- orthorhombic CoS3Sb [Pnma]: r2SCAN+rVV10 (remark: the crystal is unstable) exothermicity of the O2 uptake reaction 4.98 eV per molecule
- tetragonal F7HfRb3 [P4/mbm], species: RbF, start: crystal: r2SCAN meta-GGA (remark: the crystal is unstable) mean energy to give off all its RbF as a solid 0.41 eV per formula unit of RbF
- Ti6Cu2Te [Fmmm]: r2SCAN+rVV10 V/N 16.3 A^3/atom
- Ag2RaGeS4 [I-42m]: r2SCAN meta-GGA E_form -0.91 eV atom⁻¹
- trigonal AlH6Li2Mn [P-3m1]: r2SCAN meta-GGA net magnetization 0.00 μ_B/atom
- millerite (NiS) [R3m]: r2SCAN meta-GGA net magnetization 0.00 μ_B/atom
- Lu3AlN [Pm-3m]: r2SCAN meta-GGA shear modulus μ 83.3 GPa, modulus of elasticity 198 GPa
- tetragonal F6MnPd2 [P4_2/mnm]: r2SCAN meta-GGA (remark: the magnetic order is undecided) net magnetization 0.11 μ_B/atom
- monoclinic Ba2Cu2S5U [C2/m]: r2SCAN meta-GGA V/N 23.5 A^3/atom
- trigonal BiCrO6Te [P312]: r2SCAN meta-GGA density 6.96 g cm⁻³, cohesive energy of the solid 4.38 eV atom⁻¹
- tetragonal KPt3Si [P4mm]: r2SCAN meta-GGA V/N 18.5 A^3/atom
- hexagonal Al3Ge2NiSm3 [P-62m]: r2SCAN meta-GGA E_form -0.79 eV atom⁻¹
- NbCoB [P4/nmm]: r2SCAN meta-GGA E_form -0.47 eV atom⁻¹
- hexagonal BaSnZn [P6_3/mmc]: r2SCAN meta-GGA shear modulus μ 29 GPa, modulus of elasticity 70 GPa
- cubic Br6FrSnTl [F-43m]: HSEsol calculated VBM–CBM gap 2.40 eV
- triclinic Cl5Fe2ORb [P-1]: r2SCAN+U largest atomic magnetic moment 3.75 μB, net magnetization 0.00 T, lowest energy among non-FM spin configurations, referenced to FM -115 meV per magnetic atom
- orthorhombic Cl4CoFe [Imma]: r2SCAN+rVV10 density 3.43 g cm⁻³, cohesive energy of the solid 3.64 eV atom⁻¹
- tetragonal Nb5Sb4 [I4/m]: DFT (PBE) bulk modulus 97 GPa
- orthorhombic Rb2S3Zr [Cmcm]: DFT (PBE) E_form -1.51 eV atom⁻¹
- tetragonal Al2Ge2La [I4/mmm]: r2SCAN meta-GGA shear modulus μ 22 GPa, modulus of elasticity 59 GPa
- orthorhombic iron monoxide [Immm]: r2SCAN+U largest atomic magnetic moment 3.45 μB, net magnetization 0.00 T, lowest energy among non-FM spin configurations, referenced to FM -53 meV per magnetic atom [experiment: FeO (Fm-3m): ordered moment 4.03 μB (for Fe, for the composition Fe₀.₉₉O, at 8 K, by neutron diffraction, on a powder)]
- rhombohedral Fe4LaO12Sr3 [R-3c]: r2SCAN+U calculated VBM–CBM gap 0.00 eV
- orthorhombic Ga2Mn5O12Pt [Immm]: r2SCAN meta-GGA (remark: the magnetic order is undecided) net magnetization 0.45 μ_B/atom
- monoclinic Br6SnSr5 [C2/m]: HSE06 hybrid DFT calculated smallest direct gap 0.67 eV
- rhombohedral magnesium tellurite [R-3]: vdW-DF3-opt2 V/N 14.6 A^3/atom
- rhombohedral F6KPd2 [R-3]: HSE06 hybrid DFT largest atomic magnetic moment 1.35 μB, net magnetization 0.00 T
- monoclinic Ag2F14ZnZr2 [C2/m]: r2SCAN meta-GGA net magnetization 0.00 μ_B/atom
- cubic BiRb3Se3 [P2_13]: HSEsol calculated smallest direct gap 2.91 eV, density 4.52 g cm⁻³, energy relative to competing phases -49 meV atom⁻¹
- cubic Bi4Pd4Zr3 [P-43m]: DFT (PBE) density 9.33 g cm⁻³, energy relative to competing phases 40 meV atom⁻¹, cohesive energy of the solid 4.46 eV atom⁻¹
- tetragonal Br2ClRb [P4mm]: HSE06 hybrid DFT calculated smallest direct gap 2.74 eV
- hexagonal AsHf6Pt2 [P-62m]: r2SCAN meta-GGA V/N 19.6 A^3/atom
- monoclinic NiSeO4·H2O [C2/c]: r2SCAN+U+rVV10 V/N 10.1 A^3/atom